Formula & Symmetry & System & Method & Remark & Result & experiment \\
\hline
InN2Sc & P4/mmm & - & LDA & - & GH 126.7 GPa; modulus of elasticity (Hill average) 315.9 GPa; C11 403.4 GPa; C12 93.40 GPa; C13 135.7 GPa & - \\
HOSc & Fddd & on the lattice of InOH & PBE & - & GH 47.87 GPa; modulus of elasticity (Hill average) 118.6 GPa & - \\
Al2AsGaP2 & Cm & - & SevenNet-0 (machine-learned potential) & - & GH 32.72 GPa; modulus of elasticity (Hill average) 85.98 GPa & - \\
NaKGeF6 & F-43m & - & PET-MAD-S 1.6 (machine-learned potential) & - & GH 21.49 GPa; modulus of elasticity (Hill average) 54.54 GPa; C11 81.34 GPa; C12 18.28 GPa; C44 16.56 GPa & - \\
Cd3MgS3Se & R3m & - & PET-OMAD-S (machine-learned potential) & - & GH 15.90 GPa; modulus of elasticity (Hill average) 43.61 GPa; C11 82.50 GPa; C12 45.88 GPa; C13 40.97 GPa; C33 88.81 GPa & - \\
AlRu & P2_13 & - & MACE-MPA-0 (machine-learned potential) & - & GH 46.13 GPa; modulus of elasticity (Hill average) 127.4 GPa; C11 234.1 GPa; C12 150.6 GPa; C44 49.30 GPa & AlRu (Pm-3m): shear modulus 106 GPa (polycrystal, experimental column of Table 8), Young's modulus 267 GPa \\
GaBi & P63/mmc & - & MACE-MPA-0 (machine-learned potential) & doubtful: it relaxed to a cell whose proportions differ from the given one's by over 8% & GH 7.20 GPa; modulus of elasticity (Hill average) 20.48 GPa; E − E(CsCl-type) 0.72 meV/atom & - \\
Ge3HfN8Si2 & Pm & - & MACE-MPA-0 (machine-learned potential) & - & GH 52.92 GPa; modulus of elasticity (Hill average) 143.7 GPa; Poisson's ratio (Hill) 0.358; longitudinal sound velocity vl (polycrystalline) 6.705 km/s; S-wave velocity of the polycrystalline material 3.157 km/s; Debye temperature from elastic wave velocities 454.4 K & - \\
AuI & P4_2/ncm & - & optB88-vdW & - & GH 7.58 GPa; modulus of elasticity (Hill average) 19.87 GPa; C11 29.99 GPa; C12 10.72 GPa; C13 12.50 GPa & - \\
Mg2O6SiSn & R3 & - & rigid-ion Morse (force field) & - & GH 74.30 GPa; modulus of elasticity (Hill average) 193.5 GPa; C11 328.6 GPa; C12 140.4 GPa; C13 76.69 GPa; C33 252.6 GPa & - \\
Fe5NiTe6 & P-3m1 & - & PET-OMat-S (machine-learned potential) & - & GH 35.80 GPa; modulus of elasticity (Hill average) 79.98 GPa; C11 83.49 GPa; C12 3.13 GPa; C13 12.82 GPa; C33 90.14 GPa & - \\
Ni2PdPt & P2/m & - & SevenNet-0 (machine-learned potential) & - & GH 62.44 GPa; modulus of elasticity (Hill average) 169.6 GPa; Poisson's ratio (Hill) 0.358; longitudinal sound velocity vl (polycrystalline) 4.686 km/s; S-wave velocity of the polycrystalline material 2.201 km/s; Debye temperature from elastic wave velocities 309.8 K & - \\
HgS6Zn5 & Pm & - & Stillinger-Weber (force field) & - & GH 25.85 GPa; modulus of elasticity (Hill average) 70.26 GPa; Poisson's ratio (Hill) 0.359; longitudinal sound velocity vl (polycrystalline) 4.940 km/s; S-wave velocity of the polycrystalline material 2.317 km/s; Debye temperature from elastic wave velocities 282.9 K & - \\
chalcopyrite As2CdSn & - & - & r²SCAN & - & GH 25.69 GPa; modulus of elasticity (Hill average) 66.76 GPa; C11 77.87 GPa; C12 44.24 GPa; C13 44.78 GPa; C33 75.95 GPa & Young's modulus 75 GPa \\
Hf3Mg2O8 & P6_3mc & - & SevenNet-l3i5 (machine-learned potential) & - & GH 58.05 GPa; modulus of elasticity (Hill average) 150.9 GPa; C11 294.6 GPa; C12 112.6 GPa; C13 71.58 GPa; C33 134.2 GPa & - \\
Cs2GaI6Li & P4/mmm & - & PET-MAD-S 1.6 (machine-learned potential) & - & GH 8.50 GPa; modulus of elasticity (Hill average) 21.29 GPa; C11 31.38 GPa; C12 7.88 GPa; C13 7.33 GPa; C33 22.68 GPa & - \\